[PBEsol] CsKTi2O12I2 in C2, +0.8% biaxial strain in the (001) plane: volume = 17 Å³ per atom
[r2SCAN] PdCuBa4Si6 in Fmm2: volume = 26 Å³ per atom
[CHGNet 0.3.0 (machine-learned potential)] CoHf4P in P4/mcc, ε_[001] = -0.75%, uniaxial: volume = 18 Å³ per atom
[PBEsol] ordered Ba0.5Ca0.5Mn2As2 in Pm: volume = 19 Å³ per atom
[EAM (force field)] FePt3Ni3 in R3m: volume = 13 Å³ per atom
[PET-OMat-S (machine-learned potential)] CaFe2C2 in I4/mmm: volume = 12 Å³ per atom
[r2SCAN+D3(BJ)] C8H4N2S2 in P21/c, pressurized to 4 GPa: volume = 10 Å³ per atom; vs observed: C8H4N2S2 (P21/c) at ambient pressure: volume = 11.69 Å³/atom (153 K, diffraction)
[optB88-vdW] Al3Ga2PdMg3 in P-62m: volume = 18 Å³ per atom
[r2SCAN] RuBaN3 in Cmcm: volume = 16 Å³ per atom
[r2SCAN] ordered MnRu2Sb0.25As0.75 in Pm-3m, ε_[001] = -1.5%, uniaxial: volume = 14 Å³ per atom
[PBEsol] InBi in P4/mmm, at 1 GPa: volume = 28 Å³ per atom; vs observed: InBi (P4/nmm) at ambient pressure: volume = 29.88 Å³/atom (diffraction)
[SevenNet-l3i5 (machine-learned potential)] V3Al4C6 in R-3m: volume = 10 Å³ per atom